Simulation summary

When Li2Ta2SeTe3 (P3m1) (at 4 GPa) is calculated with PET-OMat-S+D3(BJ) (machine-learned potential), the volume is 19.3 Å^3/atom.

When tetragonal GeSb2Te4 (GST124) (I-4m2, no. 119) is calculated with PBEsol, the volume is 30.7 Å^3/atom.

When NbWSe2Te2 (P3m1) (-0.5% biaxial strain in the (0001) plane) is calculated with r²SCAN+rVV10, the volume is 23.9 Å^3/atom.

We ran MACE-MPA-0 (machine-learned potential) on monoclinic HfTi3S8 (C2/m, no. 12) (remark: doubtful: it relaxed to a cell whose proportions differ from the given one's by over 8%) and found that its volume is 20.4 Å^3/atom.

We ran LDA+U on alpha-UO3 (P-3m1) and found that its volume is 12.5 Å^3/atom. When UO3 (Pm-3m) is measured, the volume is 17.82 Å³/atom (diffraction).

When trigonal Ga2TeS (P3m1, no. 156) (P3m1 order with 17% unlike pairs) is calculated with rev-vdW-DF2, the volume is 26.2 Å^3/atom.

We ran r²SCAN+D3(BJ) on monoclinic AlBiSe (P2_1/m, no. 11) and found that its volume is 29.8 Å^3/atom.

We ran HSE06 on In2TeSe (Fmmm) (-0.75% biaxial strain in the (010) plane) and found that its volume is 30.8 Å^3/atom.

We ran SevenNet-0+D3(BJ) (machine-learned potential) on orthorhombic Cd3Mg2Se5 (Imm2, no. 44) and found that its volume is 27.6 Å^3/atom.

We ran HSE06 on orthorhombic W2Mo5Co (Pmmm, no. 47) and found that its volume is 15.1 Å^3/atom.

When orthorhombic Ba3Mg6Pt3Ag2Au (Fmm2, no. 42) (+1.5% biaxial strain in the (010) plane) is calculated with r2SCAN, the volume is 24.7 Å^3/atom.

We ran PBEsol on orthorhombic CaZnO2 (Pmmn, no. 59) (+1.2% biaxial strain in the (001) plane) and found that its volume is 11.8 Å^3/atom.